Calculated properties

Ba2TiSnO6 in Fm-3m by PBEsol => volumetric mass density 6.703 g/cm3, average nearest-neighbour interatomic distance 2.162 Å, lattice parameter a 8.105 Å, average nearest-neighbor distance at the 6-coordinate Ti site 1.973 Å
Si4 V1 W1 in #12 by PBE => volumetric mass density 7.241 g/cm3, average nearest-neighbour interatomic distance 2.577 Å, lattice parameter a 8.459 Å, b-axis lattice constant 3.193 Å, cell parameter along the c axis 6.360 Å, β (conventional cell) 112.1 °
RuV2NbO8 in Cmmm by PBEsol => volumetric mass density 5.742 g/cm3, average nearest-neighbour interatomic distance 1.912 Å, lattice parameter a 6.570 Å, b-axis lattice constant 6.672 Å, cell parameter along the c axis 5.591 Å, average nearest-neighbor distance at the 6-coordinate Ru site 1.995 Å
ordered Cd<sub>0.25</sub>Zn<sub>0.75</sub>O in #215 by PBEsol => volumetric mass density 6.021 g/cm3, average nearest-neighbour interatomic distance 2.008 Å, lattice parameter a 4.684 Å, average nearest-neighbor distance at the 4-coordinate O site 2.032 Å
Rb2S3 in Cmc21 by PBE => volumetric mass density 2.763 g/cm3, average nearest-neighbour interatomic distance 2.588 Å, lattice parameter a 7.561 Å, b-axis lattice constant 10.69 Å, cell parameter along the c axis 7.950 Å, mean first-shell distance at the Rb site 3.486 Å [experiment: density 2.68 g/cm³, a = 7.513, b = 10.375, c = 7.769 Å (diffraction, on the paper's own axes)]
ThCo2H2 in P6/mmm by r²SCAN => volumetric mass density 10.55 g/cm3, average nearest-neighbour interatomic distance 1.942 Å, lattice parameter a 4.188 Å, cell parameter along the c axis 3.647 Å, average nearest-neighbor distance at the 2-coordinate Co site 1.824 Å
Ta2VC3 in P-3m1 by r²SCAN => volumetric mass density 11.87 g/cm3, average nearest-neighbour interatomic distance 2.173 Å, lattice parameter a 3.107 Å, cell parameter along the c axis 7.512 Å, average nearest-neighbor distance at the 6-coordinate V site 2.141 Å
Co1 Pt1 Ru2 Si4 in #6 by PBEsol => volumetric mass density 8.955 g/cm3, average nearest-neighbour interatomic distance 2.363 Å, lattice parameter a 5.558 Å, b-axis lattice constant 3.020 Å, cell parameter along the c axis 6.281 Å, β (conventional cell) 90.12 °
rock-salt YP by r²SCAN => volumetric mass density 4.343 g/cm3, average nearest-neighbour interatomic distance 2.841 Å, lattice parameter a 5.681 Å, average nearest-neighbor distance at the 6-coordinate P site 2.841 Å [experiment: density 4.32 g/cm³ (X-ray), a = 5.661 Å (X-ray diffraction)]
Ga2 Pb2 S5 in #164 by rev-vdW-DF2 => volumetric mass density 6.029 g/cm3, average nearest-neighbour interatomic distance 2.648 Å, lattice parameter a 3.768 Å, cell parameter along the c axis 15.99 Å, average nearest-neighbor distance at the 6-coordinate Pb site 2.908 Å [experiment: Ga2 Pb2 S5 (orthorhombic, Pbca): density 5.85 g/cm³ (calculated from lattice parameters, X-ray diffraction)]
La1 P1 Pb1 in #187 by PBE => volumetric mass density 7.579 g/cm3, average nearest-neighbour interatomic distance 3.011 Å, lattice parameter a 4.827 Å, cell parameter along the c axis 4.094 Å, average nearest-neighbor distance at the 12-coordinate La site 3.458 Å
In3AlP4 in P3m1 by PBEsol => volumetric mass density 4.270 g/cm3, average nearest-neighbour interatomic distance 2.473 Å, lattice parameter a 4.074 Å, cell parameter along the c axis 13.40 Å, average nearest-neighbor distance at the 4-coordinate P site 2.502 Å
Ir1 Ni1 Si4 in #123 by PBEsol => volumetric mass density 7.120 g/cm3, average nearest-neighbour interatomic distance 2.369 Å, lattice parameter a 3.922 Å, cell parameter along the c axis 5.506 Å, average nearest-neighbor distance at the 8-coordinate Ir site 2.439 Å
Ge1 S4 Sb1 Sc1 in #67 by PBE => volumetric mass density 3.924 g/cm3, average nearest-neighbour interatomic distance 2.648 Å, lattice parameter a 7.559 Å, b-axis lattice constant 10.65 Å, cell parameter along the c axis 7.726 Å, mean first-shell distance at the S site 2.694 Å
ordered InP<sub>0.25</sub>As<sub>0.75</sub> in #8 by r²SCAN => volumetric mass density 5.341 g/cm3, average nearest-neighbour interatomic distance 2.604 Å, lattice parameter a 15.88 Å, b-axis lattice constant 4.275 Å, cell parameter along the c axis 7.403 Å, β (conventional cell) 117.8 °
Sr2ZrNbO6 in P4/mmm by PBE => volumetric mass density 5.413 g/cm3, average nearest-neighbour interatomic distance 2.213 Å, lattice parameter a 4.118 Å, cell parameter along the c axis 8.238 Å, average nearest-neighbor distance at the 6-coordinate Nb site 2.044 Å
FeSe in Fm-3m by rev-vdW-DF2 (remark: not the ground state) => volumetric mass density 6.840 g/cm3, average nearest-neighbour interatomic distance 2.539 Å, lattice parameter a 5.078 Å, closest interatomic contact involving iron 2.539 Å [experiment: FeSe (P4/nmm): density 6.7 g/cm³ (300 K)]
MgZnO2 in R-3m by r²SCAN => volumetric mass density 5.315 g/cm3, average nearest-neighbour interatomic distance 2.107 Å, lattice parameter a 3.001 Å, cell parameter along the c axis 14.63 Å, closest interatomic contact involving zinc 2.141 Å
fcc Fe in #225 by PBE (remark: not the ground state) => volumetric mass density 8.696 g/cm3, average nearest-neighbour interatomic distance 2.471 Å, lattice parameter a 3.494 Å, average nearest-neighbor distance at the 12-coordinate Fe site 2.471 Å [experiment: density 7.65 g/cm³ (γ, fcc, high-temperature phase), a = 3.647 Å (γ, cF4, high-temperature phase)]
awaruite (Ni<sub>3</sub>Fe), (001) in-plane biaxial strain of -1.2% by PBEsol => volumetric mass density 9.187 g/cm3, average nearest-neighbour interatomic distance 2.436 Å, minimum first-shell distance around Fe 2.436 Å, distance from iron to the furthest atom in its first coordination sphere 2.467 Å, ε<sub>⊥</sub> (normal to the (001) plane) 1.328 %
Bi4 Gd1 La3 Pt4 in #215, +1.5% strain applied along the [001] axis by PBE => volumetric mass density 10.86 g/cm3, average nearest-neighbour interatomic distance 2.986 Å, minimum first-shell distance around Gd 2.941 Å, distance from gadolinium to the furthest atom in its first coordination sphere 2.941 Å, average transverse strain -0.408 %
Si5GeP8 in Cc by r²SCAN => volumetric mass density 2.646 g/cm3, average nearest-neighbour interatomic distance 2.235 Å, lattice parameter a 9.703 Å, b-axis lattice constant 16.84 Å, cell parameter along the c axis 7.078 Å, β (conventional cell) 90.46 °
Cr1 Mn1 O2 in #141 by PBE => volumetric mass density 4.845 g/cm3, average nearest-neighbour interatomic distance 2.068 Å, lattice parameter a 4.126 Å, cell parameter along the c axis 11.19 Å, average nearest-neighbor distance at the 6-coordinate Cr site 2.351 Å
Ag1 In1 Sn2 in #187 by r²SCAN => volumetric mass density 7.344 g/cm3, average nearest-neighbour interatomic distance 2.885 Å, lattice parameter a 4.515 Å, cell parameter along the c axis 11.79 Å, average nearest-neighbor distance at the 8-coordinate Ag site 2.889 Å